- zincblende CdS (space group F-43m): PBEsol volume 24.8 Å³ per atom; vs measured: volume 24.81 Å³/atom (diffraction)
- HfZrTi2O8 (space group I-4m2): PBE (remark: doubtful: it includes the strain energy of another functional's geometry) enthalpy of formation -3.21 eV/atom
- NaBiS2 (space group R-3m): PBEsol volume 23.5 Å³ per atom
- fluorite TiO2: LDA electron band mass 0.65 mₑ; vs measured: TiO2 (anatase, I41/amd): electron mass 1 m_e (smallest effective mass, slightly oxygen-deficient)